DFT results

(001) rutile CrO2 surface, 5.8 Å film
functional: MACE-MPA-0 (machine-learned potential)
surface energy σ: 1.25 J/m²

alpha-SnSe, freestanding sheet, 3 layers
functional: LDA
electron affinity χ: 4.00 eV
experimental value: SnSe (orthorhombic (GeS-type, Pnma)): electron affinity = 4.03 eV ((100) face, photoemission plus optical absorption)

CdZnSnO4 (Pmma, no. 51), neutral zinc vacancy (VZn), 28-atom cell
functional: WC
total magnetic moment per cell: 1.997 Bohr magnetons
largest single-site spin moment (m_max): 0.504 Bohr magnetons

RhCo2 (P-3m1), (11-20) surface, 5.2 Å film
functional: PBE
net magnetic moment μ: 1.55 μ_B/atom